Simulation summary

Within DFT (r2SCAN), Ca4GeSi (Cmmm, No. 65) is found to have a heat of formation of -0.5 eV/atom.

Within hybrid DFT (HSE06), Ba2SrCaIn2Sb2O12 (P1) is found to have a heat of formation of -2.2 eV/atom.

Within DFT (r2SCAN), LuScPd4SnGe (P4/mmm, No. 123) is found to have a heat of formation of -0.8 eV/atom.

HfTiSi2Te2 (P4mm, No. 99) was studied in r2SCAN+D4, where its heat of formation equals -0.7 eV/atom.

Sr2EuMgSi2O8 (P-1, No. 2) was studied in DFT (r2SCAN), where its heat of formation equals -3.2 eV/atom.

Mg4Ti2Ta3N9 (C2/m, No. 12) was studied in DFT (r2SCAN), where its heat of formation equals -1.4 eV/atom.

Within optB86b-vdW, LaAuPbO (P4/nmm, No. 129) is found to have a heat of formation of -1.6 eV/atom.

Within r2SCAN+U, hexagonal YFeO3 (P63cm, No. 185) is found to have a heat of formation of -2.8 eV/atom.

Ta6Si2O9N2 (P-3m1, No. 164) was studied in DFT (r2SCAN), where its heat of formation equals -2.3 eV/atom.

LaPd4Au7Hg (Imm2, No. 44) was studied in DFT (r2SCAN), where its heat of formation equals -0.4 eV/atom.

Cs2ThNi6P6 (I4/mmm, No. 139) was studied in DFT (r2SCAN), where its heat of formation equals -0.7 eV/atom.

Within r2SCAN+rVV10, SrIn2As2 (P63/mmc, No. 194) is found to have a heat of formation of -0.8 eV/atom.

Within DFT (r2SCAN), Sr2AgHg2(AsO4)3 (I41/acd) is found to have a heat of formation of -1.6 eV/atom.

LiPaO3 (R3c, No. 161) was studied in DFT (r2SCAN), where its heat of formation equals -3.4 eV/atom.

SiP2S (Pmmn, No. 59) was studied in rev-vdW-DF2, where its heat of formation equals -0.2 eV/atom.

Within DFT (r2SCAN), ZnTe (F-43m) is found to have a heat of formation of -0.6 eV/atom. In the lab, it shows a formation enthalpy of -120 kJ/mol (298 K, thermochemical tables).

Within r2SCAN+rVV10, CrAlP (I4mm, No. 107) is found to have a heat of formation of -0.3 eV/atom.

Within DFT (r2SCAN), BaCu (P63/mmc, No. 194) is found to have a heat of formation of 0.0 eV/atom.

Within DFT (r2SCAN), Mo3O8F2 (P1, No. 1) is found to have a heat of formation of -2.2 eV/atom.

Within DFT (r2SCAN), Sc2PdAu3 (P4mm, No. 99) is found to have a heat of formation of -0.9 eV/atom.

Mg3InP3 (R3m, No. 160) was studied in hybrid DFT (HSE06), where its heat of formation equals -0.6 eV/atom.

TlTaO3 (Pm-3m, No. 221) was studied in r2SCANh, where its heat of formation equals -2.4 eV/atom.

Within DFT (r2SCAN), LiScNiGa (F-43m, No. 216) is found to have a heat of formation of -0.5 eV/atom.

cubic TaN was studied in DFT (r2SCAN), where its heat of formation equals -1.0 eV/atom. Experimentally, TaN (phase not stated) has a formation enthalpy of -59 kcal/mol (298 K).